r2SCAN run on Al1 Ca1 Pt2 Sn1 (space group P4/nmm), uniaxial strain ∥ [110]: +2% finished: lattice parameter along the a axis = 4.267 Å, length of lattice vector c = 11.20 Å, theoretical density = 9.382 g/cc, average nearest-neighbor distance ⟨dNN⟩ = 2.722 Å, shortest Ca nearest-neighbour distance = 3.238 Å, maximum distance from Ca to its first-shell neighbors = 3.646 Å
PBEsol run on Ba2FePbO6 (space group Fm-3m) (remark: not the ground state) finished: average volume per atom = 14 Å³ per atom
r2SCAN run on Al1 Co1 Hg1 Rh1 (space group F-43m) (remark: doubtful: the cells may be in different spin or electronic states, so their differences needn't come from the stated change) finished: density of states N(E) averaged over approximately EF ± 0.2 eV = 0.546 states/eV per atom, average Fermi velocity = 6.091 10⁵ m/s, VRH shear modulus G = 28.44 GPa, VRH Young's modulus = 80.26 GPa, elastic stiffness coefficient c11 = 168.5 GPa, elastic stiffness coefficient c12 = 141.5 GPa
r2SCAN run on O1 Pu1 (space group R-3m), uniaxial strain ∥ [1-100]: +0.8% finished: highest spin magnetic moment among all atomic sites = 5.004 Bohr magnetons
PBEsol run on AlGaTeSSe (space group Pc), +3.38% shear strain between [100] and [010] finished: electron effective mass = 0.79 m_e
HSE06 run on Ag1 Al4 Co2 Ru1 (space group I4/mmm) finished: average volume per atom = 13 Å³ per atom
MGGAC run on Au1 C1 N1 O1 (space group Pm) finished: electron effective mass = 0.51 m_e
HSE06+D3(BJ) run on C10H12Br2CuN4O2 (space group P-1), P = 4 GPa finished: average volume per atom = 9 Å³ per atom; vs experiment: C10H12Br2CuN4O2 (P-1) at ambient pressure: volume 10.84 Å³/atom (123 K, diffraction)